Q: What does r²SCAN give for Al5 Ni1 Sc3 in P6̄2m?
A: The electrical resistivity at 300 K is 19.4 μΩ-cm.

Task: estimate the PBEsol result for Cu3 Ni1 in Pmm2 (on the lattice of Cu3Al).
Answer: electrical resistivity at 300 K 4.6 μΩ-cm
As measured, unstrained Cu0.75Ni0.25 (alloy, Fm-3m) has a resistivity of 30.6 μΩ cm (polycrystal, 293 K, annealed, nominal composition).

Task: estimate the r²SCAN result for In1 Mg1 Pd2 in Fm3̄m.
Answer: electrical resistivity at 300 K 6.1 μΩ-cm

Q: What does r²SCAN give for Ge1 Si1 Ta1 in C2/m?
A: The electrical resistivity at 300 K is 10.6 μΩ-cm.
When Ge1 Si1 Ta1 (P6222) is measured, the resistivity is 60 μΩ cm (298 K).

Task: estimate the PBEsol result for Au1 In1 Ni2 in P4/mmm.
Answer: electrical resistivity at 300 K 11.0 μΩ-cm

Task: estimate the r²SCAN result for Al1 Nb2 Sb3 in P4̄m2 (remark: doubtful).
Answer: electrical resistivity at 300 K 41.4 μΩ-cm

Task: estimate the PBEsol result for Ga5 Pt1 Zr1 in P4/mmm.
Answer: electrical resistivity at 300 K 57.5 μΩ-cm

Q: What does r²SCAN give for Ge2 Lu1 Pd2 in I4/mmm?
A: The electrical resistivity at 300 K is 23.8 μΩ-cm.

Q: What does r²SCAN give for Al1 Ga1 Ni1 Ru1 in Pmmm?
A: The electrical resistivity at 300 K is 5.7 μΩ-cm.

Task: estimate the r²SCAN result for Ag1 Ti1 Zr1 in P4/nmm.
Answer: electrical resistivity at 300 K 31.4 μΩ-cm

Q: What does PBEsol give for C2 Nb1 V1 W2 in Pm (on the lattice of TaNbW2C2)?
A: The electrical resistivity at 300 K is 14.5 μΩ-cm.

Task: estimate the r²SCAN result for YV2Al4 in I4/mmm (on the lattice of YNb2Al4).
Answer: electrical resistivity at 300 K 38.0 μΩ-cm

Q: What does PBEsol give for ordered TaW₀.₅Mo₀.₅C in Pm?
A: The electrical resistivity at 300 K is 13.4 μΩ-cm.

Task: estimate the r²SCAN result for C2 Nb3 in R3̄c.
Answer: electrical resistivity at 300 K 54.5 μΩ-cm

Q: What does PBEsol give for PdGe in P213?
A: The electrical resistivity at 300 K is 71.5 μΩ-cm.
In experiments on PdGe (Pnma), the resistivity is 30 μΩ cm (film, 295 K).

Task: estimate the r²SCAN result for Hf2 Sn1 in I4/mcm (on the lattice of Hf2Ge).
Answer: electrical resistivity at 300 K 19.2 μΩ-cm

Task: estimate the r²SCAN result for Rh3 W1 in P6₃/mmc.
Answer: electrical resistivity at 300 K 21.6 μΩ-cm

Q: What does PBEsol give for Ge1 Sc2 Te1 in P6₃/mmc?
A: The electrical resistivity at 300 K is 21.7 μΩ-cm.

Q: What does r²SCAN give for LaAuZn2Si in Imm2 (on the lattice of LaAuZn2Ge)?
A: The electrical resistivity at 300 K is 22.3 μΩ-cm.

Task: estimate the PBEsol result for Au2 Rh1 Sc3 in P4/mmm.
Answer: electrical resistivity at 300 K 21.5 μΩ-cm

Task: estimate the PBEsol result for Cu3 Ge2 Sc3 Si1 in P6̄2m (remark: doubtful).
Answer: electrical resistivity at 300 K 32.5 μΩ-cm

Q: What does r²SCAN give for B2 C2 Y1 in P4/mbm?
A: The electrical resistivity at 300 K is 17.2 μΩ-cm.

Task: estimate the PBEsol result for Al1 Ni1 Ta4 in I422 (remark: doubtful).
Answer: electrical resistivity at 300 K 99.9 μΩ-cm

Q: What does PBEsol give for Mg1 O1 Y3 in Pm3̄m?
A: The electrical resistivity at 300 K is 29.2 μΩ-cm.

Task: estimate the r²SCAN result for TaNbWMo in P4mm.
Answer: electrical resistivity at 300 K 5.1 μΩ-cm

Task: estimate the PBEsol result for Nb1 W1 in Amm2.
Answer: electrical resistivity at 300 K 5.1 μΩ-cm

Task: estimate the r²SCAN result for Ag1 In1 Mg1 Sn1 in P3m1.
Answer: electrical resistivity at 300 K 21.2 μΩ-cm

Task: estimate the PBEsol result for In2 Ni1 Pd1 in P4/mmm.
Answer: electrical resistivity at 300 K 10.3 μΩ-cm

Task: estimate the PBEsol result for Al3 Ru2 Ti1 in P4/mmm (on the lattice of TiCo2Al3).
Answer: electrical resistivity at 300 K 15.2 μΩ-cm

Q: What does PBEsol give for α-diplatinum silicide (-2% uniaxial strain along [001])?
A: The electrical resistivity at 300 K is 4.6 μΩ-cm.
As measured, Pt2Si (I4/mmm) has a resistivity of 35.2 μΩ cm (film, 295 K, four-point probe).

Task: estimate the r²SCAN result for HfNi6Ge in P-6m2.
Answer: electrical resistivity at 300 K 29.3 μΩ-cm

Task: estimate the r²SCAN result for B5 C1 Zr6 in P4/mmm (on the lattice of Zr6CN5).
Answer: electrical resistivity at 300 K 8.2 μΩ-cm